When TaTiW2Si4C8 [Cm] is calculated with r²SCAN, the energy of formation is -0.02 eV/atom.
When Cu3In2Sn [Amm2, orthorhombic] is calculated with r²SCAN, the density of states within about 0.2 eV of the Fermi level is 0.346 states/eV per atom.
When H4MnAs3NS6 [R3] (+2.25% biaxial strain in the (0001) plane, other dimensions held) is calculated with HSE, the calculated band gap is 3.10 eV. In the lab, unstrained H4MnAs3NS6 (R3) shows a band gap of 2.08 eV (optical absorption edge).
When Hf2Zr3N4 [P-3m1, trigonal] is calculated with SevenNet-l3i5 (machine-learned potential), the lowest optical phonon at the zone centre (negative if imaginary) is 59.86 cm⁻¹.
We ran SOGGA on Ni7Sn [Fm-3m, cubic] and found that its net moment is 0.32 μB/atom.
When WMoCo [Imm2, orthorhombic] is calculated with HSE, the lowest optical phonon at the zone centre (negative if imaginary) is -45.41 cm⁻¹.
When ordered Sr2Ir2GaSi0.5Ge0.5 [I4mm, tetragonal] is calculated with GGA-PBEsol, the volume is 22.5 Å³/atom.
When Zn6SSe4Te [P3m1] is calculated with PBEsol+D3, the calculated smallest direct gap is 0.378 eV.